Formula & Space group & System & Method & Result & experiment \\
\hline
orthorhombic GaNi2Y2 & Immm & - & r²SCAN & shear modulus 37 GPa; elastic modulus 98 GPa & - \\
monoclinic Ti4Ga2Ba2O13 & C2/m & - & r2SCAN+U & shear modulus 70 GPa; elastic modulus 181 GPa & - \\
TmGaS3 & P21/m & - & HSE06+D3 & formation energy -1.53 eV/atom & - \\
Zr8N5 & C2/m & (101) surface & r²SCAN & surface energy per unit area 2.06 J/m2 & - \\
rhombohedral ordered SrSe0.5S0.5 & R-3m & - & HSE06 & theoretical smallest valence-to-conduction band separation at the same k-point 3.73 eV; theoretical E_g^SOC 3.05 eV & - \\
Hf7ZrO16 & P-1 & - & r2SCAN+rVV10 & volumetric mass density 9.65 g/cm3; ΔE vs. competing phases 0 meV atom⁻¹; cohesive energy (E_coh) 7.95 eV/atom & - \\
triclinic Mo2Nb3Ti4 & P-1 & (22-1) slab & PBEsol & E_vac − E_F 4.54 eV & - \\
orthorhombic Cu2Fe3Mn3 & Pmmm & - & r²SCAN & formation energy 0.11 eV/atom & - \\
orthorhombic LuLa3Se6 & Pnnm & (010) slab & r²SCAN & surface energy per unit area 0.72 J/m2 & - \\
spinel mercury chromite & - & - & r²SCAN & theoretical VBM–CBM gap 0.77 eV & - \\
Ca2Ir2Si & C2/c & - & r²SCAN & incompressibility 106 GPa & - \\
tetragonal ordered Ge0.5Si0.5S2 & I-4 & - & the study of doping limits (r2SCAN+rVV10, against HSE06's band edges) & n-type doping limit (E_CBM − E_F) 0.32 eV; p-type doping limit above the VBM 0.13 eV; larger of the doping-limit offsets E_C − E_lim(n) and E_lim(p) − E_V 0.32 eV & - \\
tetragonal Ti2CN & P4/mmm & neutral vacant nitrogen site, N-rich growth conditions & r²SCAN & defect formation energy 3.05 eV & - \\
monoclinic Cd8Si9Sb15 & C2 & spin-unpolarized & HSEsol & cell volume per atom 28.8 Å³/atom & - \\
orthorhombic Ga6Ba2O11 & Pnnm & (010) slab & r²SCAN & surface energy per unit area 1.20 J/m2 & - \\
zinc silicate-III & - & - & r2SCAN, at 300 K with vibrations & r2SCAN volume at 300 K including vibrational effects 12.46 Å³/atom & Zn2SiO4 (R-3): volume = 12.52 Å³/atom (diffraction) \\
monoclinic In2MgGeN4 & Pc & - & QSGW with the vertex & E_g (QSGW with vertex corrections) 2.76 eV; lowest direct QP bandgap (QSGW incl. vertex correction) 2.76 eV & - \\
orthorhombic ZnCoZr & Cmcm & - & r²SCAN & theoretical VBM–CBM gap 0.00 eV & - \\
rhombohedral Sr6ScAlB6O18 & R-3 & - & HSE06 & theoretical VBM–CBM gap 6.89 eV & - \\
rhombohedral ScYO2 & R-3m & (01-12) slab & RPBE & E_ad of O using RPBE -3.13 eV; E_ad of Cl using RPBE -2.82 eV; DFT-RPBE ΔΔE_ads(O − Cl) -0.31 eV & - \\
cubic ordered Ga0.25Al0.75P & P-43m & aluminum-site manganese & r2SCAN, against HSE06's band edges & position of the defect's donor level below E_CBM 1.85 eV; acceptor level above the VBM 0.83 eV; distance of the deepest charge transition level from the closer band edge 0.83 eV & - \\
ZrRu3O8 & Immm & - & r²SCAN & volumetric mass density 6.47 g/cm3; ΔE vs. competing phases 86 meV atom⁻¹; cohesive energy (E_coh) 5.69 eV/atom; density of states at the Fermi level 0.23 per eV per atom & - \\
Ba2LaBiO6 & C2/m & - & HSE06 & formation energy -2.40 eV/atom & - \\
Mg4CdSe5 & Cmc21 & (010) surface & r2SCAN+rVV10 & surface energy per unit area 0.53 J/m2 & - \\
hexagonal ordered Ga0.5Al0.5Te & P-6m2 & - & r²SCAN & incompressibility 18 GPa & - \\
monoclinic V3AlO9 & C2/c & - & r2SCAN+rVV10 & cell volume per atom 14.2 Å³/atom & - \\
tetragonal PtRhMn6 & P4/mmm & - & r²SCAN & formation energy -0.39 eV/atom & - \\
ZnAl4S7 & Pmn21 & - & an optimally tuned hybrid (PBE-based) & tuned short-range Fock exchange fraction α 40.1 %; spread Ω of the Wannier function used in the optimal tuning 1.93 Å² & - \\
cubic Ta3Zr3N & Fd-3m & interstitial carbon & r²SCAN & E_b of one added C atom 0.76 eV; ΔV on adding one C atom 5.5 Å³; total magnetic moment of the cell with one extra C atom relative to the pristine cell 0.00 μ_B & - \\
monoclinic Cd7ZrSb16 & C2 & (021) slab & r²SCAN & surface energy per unit area 0.32 J/m2 & - \\
ZrPdSn & F-43m & - & r²SCAN & volumetric mass density 8.18 g/cm3; ΔE vs. competing phases -164 meV atom⁻¹; cohesive energy (E_coh) 5.21 eV/atom & density = 8.32 g/cm³ (AgAsMg type, powder, X-ray density) \\
tetragonal HgAg2SiSe4 & I-4 & - & r²SCAN & cell volume per atom 25.9 Å³/atom & - \\